| Compound | Symmetry | measured | Functional | Remark | Result |
|---|---|---|---|---|---|
| Bi2Fe4O9 | Pbam | a = 7.905, b = 8.428, c = 6.005 Å (diffraction, on the paper's own axes) | B3LYP | - | lattice constant a 8.149 Å; lattice constant b 8.566 Å; lattice constant c 6.081 Å |
| zinc-blende gallium(III) antimonide | F-43m, #216 | a = 6.096 Å (zincblende, 300 K) | r2SCAN meta-GGA | - | lattice constant a 6.131 Å |
| zinc-blende ZnS | F-43m, #216 | a = 5.41 Å (cubic, 300 K) | RPBE | - | lattice constant a 5.511 Å |
| chalcostibite copper antimony disulphide | Pnma, #62 | a = 6.021, b = 3.802, c = 14.501 Å (orthorhombic chalcostibite, powder XRD, on the paper's own axes) | B3LYP | - | lattice constant a 6.244 Å; lattice constant b 3.885 Å; lattice constant c 15.390 Å |
| SrO2 | I4/mmm | a = 5.03 Å (CaC2 type, larger face-centred tetragonal cell) | vdW-DF3-opt2 | - | lattice constant a 3.531 Å; lattice constant c 6.666 Å |
| indium monoiodide | Cmcm, #63 | a = 4.763, b = 12.781, c = 4.909 Å (diffraction, on the paper's own axes) | RPBE | it relaxed far from the starting structure | lattice constant a 5.125 Å; lattice constant b 17.747 Å; lattice constant c 5.157 Å |
| orthorhombic silver(I) sulfate | Fddd, #70 | a = 5.82 Å (oF56, on the paper's own axes) | r²SCAN+D3 | - | lattice constant a 5.530 Å; lattice constant b 10.849 Å; lattice constant c 12.548 Å |
| C15 ZrV2 | - | a = 7.419 Å (diffraction) | r²SCAN+D4 | - | lattice constant a 7.403 Å |
| monoclinic neodymium orthophosphate | - | b = 6.95 Å (diffraction, on the paper's own axes) | vdW-DF3-opt2 | - | lattice constant a 6.411 Å; lattice constant b 6.974 Å; lattice constant c 8.146 Å; cell angle β 126.30 degrees |
| C14 HfMn2 | P63/mmc, #194 | a = 5.007, c = 8.237 Å (MgZn2 type (C14)) | revTPSS | - | lattice constant a 4.862 Å; lattice constant c 8.057 Å |
| alpha-aluminium oxide | - | a = 4.754, c = 12.982 Å (corundum, 300 K, XRD and RHEED) | PBE0 | - | lattice constant a 4.753 Å; lattice constant c 12.977 Å |
| millerite (nickel monosulfide) | R3m, #160 | a = 9.616, c = 3.152 Å (millerite, 298 K, X-ray diffraction) | vdW-DF-cx | - | lattice constant a 9.451 Å; lattice constant c 3.114 Å |
| ferroelectric lithium metatantalate | R3c, #161 | a = 5.154, c = 13.784 Å (298 K, melt Ta/Li ratio 1.000) | DFT (PBEsol) | - | lattice constant a 5.140 Å; lattice constant c 13.772 Å |
| Cs2Hg6S7 | P42nm, #102 | a = 14.063, c = 4.189 Å (tetragonal, 215 K) | RPBE | - | lattice constant a 14.718 Å; lattice constant c 4.352 Å |
| RbPSe6 | Pca21, #29 | a = 11.776, b = 6.858, c = 11.46 Å (293 K, diffraction, on the paper's own axes) | revPBE+D3 | - | lattice constant a 11.707 Å; lattice constant b 6.706 Å; lattice constant c 11.082 Å |
| scheelite-type sodium metaperiodate | I41/a, #88 | a = 5.34, c = 11.956 Å (scheelite, 303 K, X-ray powder diffraction) | r²SCAN0 | - | lattice constant a 5.290 Å; lattice constant c 11.711 Å |